DFT results

Formula; Space group; System; Theory; Result; experiment
AlSb; F-43m; temperature: 300, grain: 20; Boltzmann equation in PET-MAD, on a structure that the potential relaxed and DFT didn't; orientationally averaged lattice thermal conductivity κ_lat with grain-boundary scattering (d = 20 nm, T = 300 K, ML potential, BTE) 5.14 W/m·K; -
Cs2SnBr2F4; I4/mmm; -; r2SCAN meta-GGA; "theoretical density 4.41 g cm⁻³; E_coh per atom 3.65 eV atom⁻¹"; -
hexagonal niobium disilicide; -; gap: HSE06; r2SCAN, with independent particles; "thickness for OD 3 at 193 nm 29 nm; film refractive index at 193 nm 2.15; imaginary refractive index k of the film at 193 nm 3.52"; -
nickel ditelluride; Pa-3; -; r2SCAN meta-GGA; computed energy gap 0.0 eV; NiTe2 (P-3m1): band gap = 0 eV (a metal, no gap)